DFT results

formula  symmetry  case  measured  method  remark  mean atomic volume [Å³ per atom]
TiWS$_{3}$Se  P3m1, trigonal  -  -  GFN1-xTB (tight binding)  doubtful: it relaxed to a cell whose proportions differ from the given one's by over 8%  17
FeMn$_{2}$TiO$_{6}$  R3, rhombohedral  -  -  r2SCAN  -  10
monoclinic ZnWO$_{4}$  -  -  volume = 11.03 Å³/atom (diffraction)  N12  -  11
α-Ga$_{4}$GeO$_{8}$  -  +3% [010] uniaxial strain  unstrained Ga4GeO8 (C2/m): volume = 10.84 Å³/atom (diffraction)  MACE-MPA-0 (machine-learned potential)  -  11
Mo2Pd3Au3  Pmmn  -  -  MACE-MPA-0 (machine-learned potential)  -  16
Sr$_{2}$SnO$_{4}$  P2$_{1}$/c, monoclinic  -  -  SevenNet-0 (machine-learned potential)  -  17
R-phase NiTi  P$\bar{3}$, trigonal  -1% biaxial strain parallel to (0001)  unstrained NiTi (P-3): volume = 13.66 Å³/atom (diffraction)  PBEsol  -  13
Nb$_{5}$Se$_{3}$S  Cm, monoclinic  -  -  r2SCAN  -  18